Simulation summary

Compound & Space group & Case & Functional & V/N [Å³/atom] & experiment \\
\hline
tetragonal InMnOSe & P4/nmm & - & PET-OMat-S (machine-learned potential) & 23 & - \\
Al4GaN5 & I-4 & - & PET-MAD-S 1.6 (machine-learned potential) & 11 & - \\
triclinic C9H11NO3 & P1 & - & DFT-LDA & 8 & volume = 9.32 Å³/atom (173 K, diffraction) \\
orthorhombic Rb2Cu2STe & Amm2 & +3% [010] uniaxial strain & r2SCAN meta-GGA & 35 & - \\
HfPtO4 & I41md & - & HSE06 hybrid DFT & 12 & - \\
tetragonal Be2Cd3SSe4 & I-4m2 & under biaxial strain of +1.5% in the (001) plane & r2SCAN meta-GGA & 23 & - \\
Ca2Co2N3 & C2/m & at 10 GPa & PET-OMat-S (machine-learned potential) & 12 & - \\
tetragonal KGaGeO4 & I-4 & -2% [110] uniaxial strain & r2SCAN meta-GGA & 16 & - \\
tetragonal TmMn2Ge2 & I4/mmm & under biaxial strain of +3% in the (110) plane & SevenNet-0 (machine-learned potential) & 17 & - \\
tetragonal AgAlSe2 & P-4m2 & under biaxial strain of +3% in the (001) plane & HSE06 hybrid DFT & 25 & unstrained AgAlSe2 (I-42d): volume = 23.83 Å³/atom (diffraction) \\
triclinic C24H15F6O8NS8 & P-1 & - & HSE06+D3 & 11 & - \\
tetragonal SmAsSe & P4/nmm & under biaxial strain of -3.6% in the (001) plane & DFT (PBEsol) & 22 & - \\